Simulation summary

| crystal | symmetry | case | measured | method | remark | result |
|---|---|---|---|---|---|---|
| MnLa2SiO6 | P4/mmm | - | - | PBEsol | - | density 6.900 g/cm³; mean distance to the nearest neighbour 1.981 Å; lattice constant a 3.744 Å; lattice constant c 7.844 Å; mean distance from the Mn site to its 4 nearest neighbours 1.872 Å |
| rock-salt GeC | Fm-3m | (001)-plane biaxial strain: +1.5% | - | PET-OMat-S (machine-learned potential) | - | volume 11 Å³ per atom |
| Al2Ir | P4/mmm | +1% [110] uniaxial strain | - | revPBE | - | density of states within about 0.2 eV of the Fermi level 0.316 states/eV per atom; mean Fermi velocity 8.572 10⁵ m/s |
| Al2GaN3 | P3m1 | P3m1-ordered, unlike-pair fraction 33% | - | LDA | - | density 4.346 g/cm³; mean distance to the nearest neighbour 1.892 Å; lattice constant a 3.114 Å; lattice constant c 15.08 Å |
| rhombohedral perovskite AlBiO3 | - | (0001)-plane biaxial strain: -0.75% | - | PBEsol | - | electron effective mass 0.39 electron masses |
| ZnHgTe2 | R3m | (0001)-plane biaxial strain: +1.2% | - | PBE | - | energy relative to the unstrained cell 2.096 meV/atom; mean in-plane stress, positive in tension 0.824 GPa |
| NbN | Fm-3m | - | bulk modulus = 348 GPa | LDA | - | bulk modulus 353 GPa |
| SiGe | I-4m2 | - | - | r2SCAN | - | density of states within about 0.2 eV of the Fermi level 0.339 states/eV per atom |
| WHfO5 | I4mm | - | - | PBE | - | calculated smallest direct gap 1.610 eV |
| Mg2GeSiN4 | Pc | +3.6% [100] uniaxial strain | - | PBEsol | - | volume 11 Å³ per atom |
| Zr2FeSe2S2 | Cm | +1% biaxial strain in the (001) plane | - | PBE | - | longest distance from Fe to its first shell of neighbours 2.489 Å; strain normal to the (001) plane -0.714 % |
| Co8Si3Ge | Pm | ferromagnetically ordered | - | PBEsol | - | density of states within about 0.4 eV of the Fermi level 1.021 states/eV per atom; spin polarisation near the Fermi level -13.02 %; largest spin moment on one atom 0.489 μB |
| Sc3BSn | Pm-3m | keeping the Sc3BPb lattice | - | PBEsol | - | longitudinal speed of sound in a polycrystal 6.343 km/s; transverse speed of sound in a polycrystal 4.002 km/s; elastic Debye temperature 484.8 K |
| MgV2O4 | Imma | - | MgV2O4 (Fd-3m): volume = 10.66 Å³/atom (diffraction) | PET-OMat-S (machine-learned potential) | - | volume 11 Å³ per atom |
| Al3InP4 | P-43m | +0.5% uniaxial strain along [001] | - | PBEsol | - | lowest optical phonon at the zone centre (negative if imaginary) 91.44 cm⁻¹ |
| Si3P4 | P63/m | at 1 gigapascals | - | PBE | - | volume 22 Å³ per atom |
| Ni2BaGeAs | C2/m | C2/m-ordered, unlike-pair fraction 44% | - | PET-OMat-S (machine-learned potential) | - | formation energy -0.6 eV per atom |
| ZnMgSi2O6 | Cm | +1% [010] uniaxial strain | - | rigid-ion Morse (force field) | - | energy relative to the unstrained cell 0.920 meV/atom; uniaxial stress, positive in tension 2.915 GPa |
| Co6Fe3GeSi2 | P-3m1 | - | - | MACE-MPA-0 (machine-learned potential) | - | volume 11 Å³ per atom |
| Cu2Mg | P6/mmm | - | Cu2Mg (Fd-3m): volume = 14.42 Å³/atom (diffraction) | PBE | - | volume 15 Å³ per atom |
| Bi2La | Cmce | (010)-plane biaxial strain: -2% | - | PBEsol | - | density of states within about 0.4 eV of the Fermi level 0.457 states/eV per atom; energy relative to the unstrained cell 9.233 meV/atom; mean in-plane stress, positive in tension -2.367 GPa |
| ZrPbO2Se | P4/mmm | - | - | r2SCAN | - | volume 19 Å³ per atom |
| Ga4TeSe3 | P3m1 | - | - | PBE+D3(BJ) | - | formation energy -0.5 eV per atom |
| AlS | - | sheet | - | MACE-MPA-0 (machine-learned potential) | without LO-TO splitting | highest zone-center phonon 439 cm⁻¹ |